| Crystal | Space group | Theory | Bulk elastic modulus [GPa] | experiment |
|---|---|---|---|---|
| TiW2B4 | Immm, #71 | r2SCAN | 323 | - |
| MgZn5O6 | Cm, #8 | r2SCAN | 145 | - |
| Pd2Al5 | I4/mmm, #139 | PBEsol | 113 | - |
| Cs6Ag3Ta2SbTe12 | Fddd, #70 | r2SCAN+rVV10 | 15 | - |
| GeSiSe4 | I-4 | r2SCAN+rVV10 | 25 | - |
| Sr5GdMg6O11N | P-1 | r2SCAN | 112 | - |
| TiGe6NbMoF24 | P-1, #2 | r2SCAN+U+rVV10 | 19 | - |
| Co3AlB | Pm-3m, #221 | r2SCAN | 200 | - |
| Lu8Sc7In4HfN20 | R3m | r2SCAN | 200 | - |
| LaBiO3 | C2/m, #12 | r2SCAN+U | 44 | - |
| NaNi2AlO6 | C2/m, #12 | r2SCAN | 78 | - |
| zircon-type AmSiO4 | - | r2SCAN | 164 | - |
| Ir2Cd3 | P4132, #213 | r2SCAN | 157 | - |
| NiGeP | P21/c, #14 | r2SCAN | 132 | - |
| B7C2N7 | Cm, #8 | r2SCAN | 131 | - |
| Cr4C3N | Fmm2, #42 | r2SCAN | 370 | - |
| Li2BeO2 | Ibam, #72 | r2SCAN | 113 | - |
| CdO2 | Pnnm | r2SCAN+rVV10 | 131 | - |
| CoSb3 | Pnnm, #58 | r2SCAN | 69 | CoSb3 (skutterudite (CoAs3 type), Im-3): bulk modulus = 95 GPa (powder, high-pressure XRD) |
| Y7MoSi8O28 | P1, #1 | r2SCAN | 118 | - |
| Zn19Hf3Zr16NbN40 | Cm, #8 | r2SCAN | 184 | - |
| Li2NbNi9Cu2Sb4 | I4/mmm | r2SCAN | 94 | - |
| Hf3ReOs2N | Fd-3m, #227 | r2SCAN | 264 | - |
| Na7TlCl8 | P4/mmm, #123 | r2SCAN+rVV10 | 28 | - |